How well do first-principles methods describe PdGa5 (I4/mcm)?

### Debye temperature
| source | value | notes |
|---|---|---|
| measured | 304 K | single crystal, calorimetric, T³ term of normal-state heat capacity |
| DFT (r2SCAN) | 315 K | calculated |

### Band gap
| source | value | notes |
|---|---|---|
| measured | 0 eV | a metal, no gap |
| DFT (PBEsol) | 0.00 eV | calculated |
| r2SCAN+rVV10 | 0.00 eV | calculated |
| DFT (r2SCAN) | 0.00 eV | calculated |
| DFT (PBE) | 0.00 eV | calculated |
| vdW-DF-cx | 0.00 eV | calculated |
| DFT (LDA) | 0.00 eV | calculated |
| MVS | 0.00 eV | calculated |

### Superconducting temperature
| source | value | notes |
|---|---|---|
| measured | 1.6 K | by magnetisation and heat capacity |
| r2SCAN, by Allen and Dynes formula | 0.93 K | calculated |
| DFT (r2SCAN) | 0.77 K | calculated |
| r2SCAN, by McMillan's formula | 0.91 K | calculated |

### Lattice constant c
| source | value | notes |
|---|---|---|
| measured | 9.987 Å | powder XRD |
| DFT (r2SCAN) | 9.927 Å | calculated |
| DFT (PBEsol) | 9.944 Å | calculated |